First-principles data

Within r2SCAN meta-GGA, AgCaF6Sc (P3, #143) is found to have a lowest zone-centre optic mode frequency (negative when imaginary) of 22.39 cm⁻¹, an orientationally averaged electronic relative permittivity εr,∞ of 2.852, a mean long-wavelength refractive index of 1.689 and an optical birefringence (extraordinary minus ordinary) of 0.037.
CaCuGe2Pd (I-4m2, #119) was studied in MS-PBEl, where its ΔHf equals -0.57 eV atom⁻¹.
Within r2SCAN meta-GGA, ordered MgS0.25Te0.75 (Cm, #8) (-1% isotropic strain within the (001) plane) is found to have a volume per atom of 30.4 Å³ per atom.
Within r2SCAN meta-GGA, NiPd2Si6 (P-3m1, #164) is found to have a volume per atom of 15.0 Å³ per atom.
As3PSe6 (Pm) was studied in r2SCAN meta-GGA, where its calculated band-gap energy equals 0.29 eV.
Measurements on unstrained HfSiO4 (I41/amd) find a highest zone-centre phonon of 1018 cm⁻¹ (Raman spectroscopy). hafnium orthosilicate (Pnc2, #30) (using the SiGeO4 cell parameters) was studied in DFT (PBEsol) (remark: without LO-TO splitting), where its highest phonon wavenumber at q = 0 (without LO–TO splitting) equals 1095 cm⁻¹.
Within r2SCAN meta-GGA, CoFeGe2Sc (I-4m2, #119) (-1.5% isotropic strain within the (001) plane) is found to have a calculated band-gap energy of 0.00 eV.
Na2Rb2SeTe (P4mm, #99) was studied in DFT (PBEsol), where its calculated band-gap energy equals 1.84 eV.
AlGa6N8Sc (P-42m, #111) was studied in DFT (PBEsol), where its lowest zone-centre optic mode frequency (negative when imaginary) equals 136.1 cm⁻¹, its orientationally averaged electronic relative permittivity εr,∞ equals 5.988, its κl,avg (300 K) equals 70.52 W m-1 K-1, its phonon thermal conductivity perpendicular to the c-axis at 300 K equals 73.14 W m-1 K-1, its c-axis lattice thermal conductivity at 300 K equals 65.29 W m-1 K-1 and its Tr(κL)/3 at 300 K with zero isotopic mass variance equals 74.85 W m-1 K-1.
AsLaNi (I41md, #109) was studied in r²SCAN+rVV10, where its electronic density of states near the Fermi level (within about 0.2 eV) equals 0.474 states/eV per atom.
Within r2SCAN meta-GGA, Al5CuY (P4/mmm, #123) is found to have a volumetric mass density of 3.847 g cm⁻³, a mean NN distance of 2.649 Å, a lattice constant a of 4.259 Å, a unit-cell parameter c of 6.837 Å and an average distance from the Al site to its first coordination shell of 2.901 Å.
ordered HgSe0.2Te0.8 (I-4m2, #119) was studied in DFT (PBEsol), where its ΔHf equals -0.15 eV atom⁻¹.
BeMg4Se5 (I-4, #82) was studied in DFT (PBEsol), where its bulk modulus B0 equals 53 GPa.
barium trisulfide (Cmcm, #63) was studied in PET-OMAD-S (machine-learned potential), where its ΔHf equals -1.09 eV atom⁻¹.
Au2Cs2HgTe4Zn (C222, #21) was studied in rev-vdW-DF2 (remark: doubtful), where its electron effective mass m* equals 0.27 m₀.
Within TM, BeCu2I4 (I-42m, #121) is found to have a ΔHf of -0.42 eV atom⁻¹.
Within DFT-LDA, Lu2ZnSb (Amm2) is found to have a volume per atom of 22.2 Å³ per atom.
Cd6S5Te (Cm, #8) was studied in PET-OMat-S (machine-learned potential), where its Hill shear modulus equals 15.61 GPa, its Hill Young's modulus EH equals 42.33 GPa, its Poisson's ratio (Voigt–Reuss–Hill average) equals 0.356, its polycrystalline longitudinal sound velocity equals 3.807 km s⁻¹, its transverse sound velocity vt of the polycrystalline aggregate equals 1.802 km s⁻¹ and its Debye temperature (elastic) equals 199.5 K.
Within DFT (PBEsol), Li2NaO9Ta3 (P-3m1, #164) is found to have an electron effective mass m* of 0.42 m₀.
LaSc3InN5 (Imm2) was studied in r2SCAN meta-GGA, where its ΔHf equals -1.48 eV atom⁻¹.
MoNb4 (I4/m, #87) was studied in HSE06 hybrid DFT (remark: without LO-TO splitting), where its highest phonon wavenumber at q = 0 (without LO–TO splitting) equals 223 cm⁻¹.
Within vdW-DF3-opt1, As3Ga5N2 (R3m, #160) (under 3 GPa pressure) is found to have a calculated band-gap energy of 0.00 eV.
Within LAK, AlPSi (P3m1, #156) (remark: doubtful: it includes the strain energy of another functional's geometry) is found to have a ΔHf of -0.45 eV atom⁻¹.
Within PBEsol+DMFT, Fe2CoGa (F-43m) is found to have a largest long-lived d-shell local moment in the paramagnetic state of 2.442 Bohr magnetons and a maximum short-time (τ = 0) d-shell moment of 2.689 Bohr magnetons.